Simulation summary

ordered Mg0.5Zn0.5O (P3m1, no. 156) was studied in DFT-PBEsol, where its volume equals 11.9 Å^3/atom.
When Fe (Im-3m) is measured, the volume is 11.76 Å³/atom (298 K, diffraction). Within EAM (force field), hcp iron is found to have a volume of 12.3 Å^3/atom.